Calculated properties

- RbCON4H (space group P-1), (001) surface, ending in 2 N over RbN, from the bulk band edges: HSE06 conduction band minimum below the vacuum level 0.57 eV
- monoclinic caesium tin chloride (011), Cl termination above Sn, Cl and Sn, from the bulk band edges: HSE06 conduction band minimum below the vacuum level 2.84 eV [observed: CsSnCl3 (Pm-3m): electron affinity 3.47 eV (film, IPES aligned with DFT DOS)]
- CuCrHfS4 (001) (space group #74), Cu termination above Cr2S4, from the bulk band edges: HSE06 conduction band minimum below the vacuum level 4.82 eV
- Ba2MgAs2 (100) (space group #36), Ba2MgAs2 termination above Ba2MgAs2, from the bulk band edges: r²SCAN+rVV10 conduction band minimum below the vacuum level 2.43 eV
- Ge4SeS3 (001) (space group #6), S termination above Ge, Ge, S and S, from the bulk band edges: HSE06 conduction band minimum below the vacuum level 4.13 eV
- BaAg2O2 (001) (space group #141), a half-occupied layer of Ag termination above O, from the bulk band edges: r²SCAN conduction band minimum below the vacuum level 1.94 eV
- MgGa2SiN4 (102) (space group #121), MgGa2SiN4 termination above MgGa2SiN4, from the bulk band edges: r²SCAN conduction band minimum below the vacuum level 2.73 eV
- double perovskite barium manganese tungstate (110) (space group #225), 2 O termination above Ba2MnWO2, from the bulk band edges: HSE06 conduction band minimum below the vacuum level 2.56 eV
- NaNdO2 (space group I41/amd), (101) surface, ending in Na over O, from the bulk band edges: r²SCAN (remark: 4f levels left out) conduction band minimum below the vacuum level 0.73 eV
- CuNi9O10 (2-21) (space group #2), CuNi9O10 termination above CuNi9O10, from the bulk band edges: r²SCAN+U conduction band minimum below the vacuum level 3.56 eV
- NiAu2F8 (001) (space group #14), F termination above F and Au, from the bulk band edges: HSE06 conduction band minimum below the vacuum level 7.27 eV
- AgGaSeS (space group Cc), (010) surface, ending in S over Ga, from the bulk band edges: r²SCAN conduction band minimum below the vacuum level 4.66 eV
- Dy4B4O11F2 (100) (space group #15), O termination above Dy, from the bulk band edges: HSE06 (remark: 4f levels left out) conduction band minimum below the vacuum level 0.27 eV
- Y4TiO4Se4 (space group C2/m), (20-1) surface, ending in Se over Y, from the bulk band edges: r²SCAN conduction band minimum below the vacuum level 5.22 eV
- CuPN2 (102) (space group #122), N termination above Cu2P2N2, from the bulk band edges: r²SCAN conduction band minimum below the vacuum level 3.43 eV
- Pt3V2S8 (110) (space group #55), Pt termination above S, S and V, from the bulk band edges: r²SCAN conduction band minimum below the vacuum level 5.18 eV